Simulation summary

When ScAl$_{3}$C$_{3}$ (space group P6$_{3}$/mmc, hexagonal) is calculated with evGW0@r²SCAN, the theoretical band gap is 0.87 eV. When V$_{3}$N (space group P$\bar{6}$m2, hexagonal) is calculated with PBEsol+SOC, the density of states within about 0.2 eV of the Fermi level is 1.073 states/eV per atom. When NiGeF4 (space group Pmn21) is calculated with LDA, the largest spin moment on one atom is 1.639 μB. When Pt3CuGe6 (space group R-3m) (+3% uniaxial strain along [0001]) is calculated with r²SCAN, the lattice constant a is 4.039 Å, the lattice constant c is 37.62 Å, the density is 10.17 g/cm³, the mean distance to the nearest neighbour is 2.565 Å, the shortest distance from Pt to its first shell of neighbours is 2.515 Å and the longest distance from Pt to its first shell of neighbours is 2.738 Å. We ran GGA-PBEsol on PdRu$_{6}$Sn$_{4}$ (space group P3m1, trigonal) (pressurized to 6 GPa) and found that its volume is 16.0 Å³ per atom. When SrNbO$_{3}$ (space group P6$_{3}$mc, hexagonal) (pressurized to 15 GPa) is calculated with HSE (remark: doubtful), the theoretical smallest direct gap is 1.656 eV. We ran HSE06+D3 on WS$_{2}$ (tungsten disulphide) (space group P$\bar{6}$m2, hexagonal) (pressurized to 3 GPa) and found that its theoretical band gap is 1.76 eV. In the lab, WS2 (P-6m2) shows an optical gap of 2.0 eV (film, 1 layer, photoluminescence). When Ni7Sn (space group Fm-3m) is calculated with r²SCAN (remark: doubtful: it includes the strain energy of another functional's geometry), the formation energy is 0.00 eV per atom. When Fr$_{2}$Pd$_{2}$Br$_{3}$Cl$_{3}$ (space group R$\bar{3}$m, rhombohedral) is calculated with r²SCAN, the volume is 27.8 Å³ per atom. We ran r²SCANh on Tl$_{2}$CaMn$_{2}$Te$_{4}$ (space group C2/m, monoclinic) and found that its theoretical smallest direct gap is 2.525 eV and its largest spin moment on one atom is 4.369 μB. When Mn$_{2}$Co$_{4}$AlSn (space group R$\bar{3}$m, rhombohedral) is calculated with optPBE-vdW, the net magnetic moment is 1.13 μB per atom. When HfTiNi (space group Pnma, orthorhombic) is calculated with SevenNet-l3i5 (machine-learned potential), the volume is 16.6 Å³ per atom. When GaBNSb (space group P3m1) (at 4.5 GPa) is calculated with r²SCAN+rVV10, the density of states within about 0.4 eV of the Fermi level is 0.134 states/eV per atom. When YbFe2Ge2 (space group I4/mmm) (spins alternating (110) planes) is calculated with HSE, the density of states within about 0.4 eV of the Fermi level is 0.223 states/eV per atom, the largest spin moment on one atom is 3.129 μB and the energy relative to the ferromagnetic start is -41.75 meV per Fe atom. We ran PET-MAD-S 1.6 (machine-learned potential) on ZnRh$_{7}$ (space group Fm$\bar{3}$m, cubic) and found that its longitudinal speed of sound in a polycrystal is 5.827 km/s, its transverse speed of sound in a polycrystal is 3.316 km/s and its elastic Debye temperature is 459.4 K. When Ge$_{9}$Si$_{2}$C (space group P3m1, trigonal) is calculated with MACE-MPA-0 (machine-learned potential), the bulk modulus is 71 GPa. When Hf4ScGaN2 (space group P-6m2) is calculated with GGA-PBEsol, the density of states within about 0.2 eV of the Fermi level is 0.575 states/eV per atom. When B$_{5}$NPAs$_{3}$ (space group Imm2, orthorhombic) is calculated with HSE, the theoretical band gap is 1.11 eV. We ran r²SCAN on Ta8NbV5 (space group Pm) and found that its lattice constant a is 6.955 Å, its lattice constant b is 4.542 Å, its lattice constant c is 7.870 Å, its density is 12.95 g/cm³, its mean distance to the nearest neighbour is 2.693 Å and its β of the conventional cell is 112.2 °. When TaPt$_{6}$Ga (space group Amm2, orthorhombic) is calculated with r²SCAN, the volume is 15.4 Å³ per atom. When α-PbO (space group P4/nmm) (+6.75% shear strain between [100] and [001]) is calculated with optB86b-vdW, the energy relative to the unstrained cell is 5.607 meV/atom and the shear stress is 1.317 GPa. When Pd$_{5}$Si$_{2}$ (space group C2/c, monoclinic) is calculated with MACE-MPA-0 (machine-learned potential), the formation energy is -0.61 eV per atom. When BaZnSb$_{2}$ (space group P4/nmm, tetragonal) ((001) biaxial strain, ε = +0.8%) is calculated with GGA-PBEsol, the volume is 29.1 Å³ per atom. When HfGeSi$_{2}$O$_{8}$ (space group P3, trigonal) is calculated with GGA-PBEsol, the volume is 18.7 Å³ per atom. We ran LDA on H$_{2}$Pb$_{2}$O$_{3}$ (space group P$\bar{3}$m1, trigonal) and found that its formation energy is -1.21 eV per atom. When AlNb$_{2}$Mo (space group P4/mmm, tetragonal) is calculated with PET-OMat-S (machine-learned potential), the lowest optical phonon at the zone centre (negative if imaginary) is 137.6 cm⁻¹. We ran PET-OMAD-S (machine-learned potential) on Ta$_{2}$Ti$_{3}$Si$_{4}$ (space group P2$_{1}$/c, monoclinic) and found that its shear modulus (Hill average) is 107.3 GPa, its Young's modulus (Hill average) is 264.9 GPa, its Poisson's ratio (Hill average) is 0.234, its longitudinal speed of sound in a polycrystal is 6.321 km/s, its transverse speed of sound in a polycrystal is 3.724 km/s and its elastic Debye temperature is 501.2 K. We ran DD-r²SCANH on C$_{16}$H$_{11}$ITe (space group P1, triclinic) and found that its theoretical band gap is 1.75 eV. We ran HSE on Cu2MoO4 (space group Fd-3m) and found that its volume is 11.9 Å³ per atom. We ran PET-MAD-S 1.6 (machine-learned potential) on SrIr$_{2}$P$_{2}$ (space group I4/mmm, tetragonal) (under uniaxial strain of -1.5% in the [110] direction) and found that its energy relative to the unstrained cell is 3.303 meV/atom and its uniaxial stress, positive in tension is -3.834 GPa. We ran r²SCAN+rVV10 on Pt$_{2}$NiPdTe$_{8}$ (space group P$\bar{1}$, triclinic) and found that its density of states within about 0.4 eV of the Fermi level is 0.430 states/eV per atom. When ScGeNO$_{2}$ (space group Imma, orthorhombic) is calculated with HSE, the theoretical band gap is 2.54 eV.